DFT results

Crystal; Space group; Case; Method; Remark; Result; expt.
Al5Cu3Pt2; P4/mmm; biaxially strained by -0.75% in the (001) plane; PBE; doubtful; density of states within about 0.2 eV of the Fermi energy 0.281 states/eV per atom; -
Zr2AsN2; I4/mmm; at a pressure of 2 GPa; WC; -; density of states within about 0.2 eV of the Fermi energy 0.261 states/eV per atom; -
L12 Ga3Sc; -; using the ScAl3 cell parameters; PBE; -; "density of states within about 0.2 eV of the Fermi energy 0.419 states/eV per atom; ⟨vF⟩ 6.957 10⁵ m/s; G_VRH 37.84 GPa; modulus of elasticity (Hill average) 97.50 GPa; single-crystal elastic constant C11 131.6 GPa; single-crystal elastic constant C12 49.30 GPa"; -
Fe2CoNi; P4/mmm; -0.5% biaxial strain in the (001) plane; r2SCAN; -; "density of states within about 0.2 eV of the Fermi energy 0.870 states/eV per atom; ⟨vF⟩ 3.406 10⁵ m/s; spin polarization near the Fermi level -70.42 %; largest atomic spin magnetic moment 3.261 μ_B"; -
elemental silver (Ag); Fm-3m; +2.4% strain applied along the [110] axis; SCAN; doubtful: the differences between the cells may be largely numerical noise or rounding; "density of states within about 0.2 eV of the Fermi energy 0.269 states/eV per atom; ⟨vF⟩ 14.46 10⁵ m/s"; -
FeB; Pnma; -1.5% uniaxial strain along [100]; MS2; -; "density of states within about 0.2 eV of the Fermi energy 0.530 states/eV per atom; spin polarization near the Fermi level -64.41 %; largest atomic spin magnetic moment 1.194 μ_B"; unstrained FeB (Pnma): ordered moment = 1.1 μB (for Fe, 4 K, magnetisation)
Mg2AgAu; Fm-3m; -; LAK; -; "density of states within about 0.2 eV of the Fermi energy 0.262 states/eV per atom; ⟨vF⟩ 13.11 10⁵ m/s"; -
Ti3Co3Ge2Si; P-6; +1.5% biaxial strain in the (10-10) plane; LDA; -; "density of states within about 0.2 eV of the Fermi energy 0.799 states/eV per atom; largest atomic spin magnetic moment 0.001 μ_B"; -